DFT results

1. Ta (Im-3m): DFT-PBEsol C44 81.18 GPa, νH 0.346, vL (polycrystal) 4.232 km/s, shear sound speed (polycrystalline) 2.056 km/s, Debye temperature from elastic constants 263.9 K; vs measured: C44 82 GPa (single crystal, 300 K), Poisson's ratio 0.34 (bcc, 298 K), longitudinal speed of sound 4100 m/s (bcc), transverse speed of sound 2090 m/s (isotropic, derived from tabulated elastic moduli), Debye temperature 240 K (bcc)
2. AlLi2Ru (F-43m, no. 216): DFT-PBEsol C44 66.71 GPa, νH 0.302, vL (polycrystal) 5.673 km/s, shear sound speed (polycrystalline) 3.021 km/s, Debye temperature from elastic constants 426.8 K
3. Ag5AlSc2 (R-3m, no. 166): PET-OMat-S (machine-learned potential) C44 18.65 GPa
4. AsBIn2Sb2 (P3m1, no. 156): PET-OMat-S (machine-learned potential) C44 19.94 GPa, νH 0.304, theoretical Vickers hardness (Hv, empirical model) 3.276 GPa, vL (polycrystal) 3.725 km/s, shear sound speed (polycrystalline) 1.975 km/s, Debye temperature from elastic constants 216.9 K
5. simple cubic bismuth: DFT-PBE C44 5.40 GPa, νH 0.337; vs measured: Bi (R-3m): Poisson's ratio 0.33 (polycrystal, 295 K)
6. GeSSe (P3m1, no. 156): DFT (LDA) C44 13.02 GPa
7. Hg3S2Te (P3m1, no. 156): DFT-r2SCAN C44 9.60 GPa, νH 0.385, vL (polycrystal) 2.959 km/s, shear sound speed (polycrystalline) 1.280 km/s, Debye temperature from elastic constants 139.7 K
8. bcc niobium: optB86b-vdW C44 17.63 GPa; vs measured: C44 28.73 GPa (bcc, single crystal, 300 K, adiabatic)
9. AlB4N4P (R3m, no. 160): MACE-MPA-0 (machine-learned potential) C44 112.4 GPa
10. cubic AlPt3, fixed MnPt3 cell: DFT-PBEsol C44 131.1 GPa, νH 0.314, vL (polycrystal) 4.774 km/s, shear sound speed (polycrystalline) 2.485 km/s, Debye temperature from elastic constants 339.4 K
11. Ba2TiPbO6 (P4/mmm): MACE-MPA-0 (machine-learned potential) C44 71.63 GPa, νH 0.266, vL (polycrystal) 5.699 km/s, shear sound speed (polycrystalline) 3.219 km/s, Debye temperature from elastic constants 435.3 K
12. InGa5P6 (P3m1): PET-OMAD-S (machine-learned potential) C44 33.84 GPa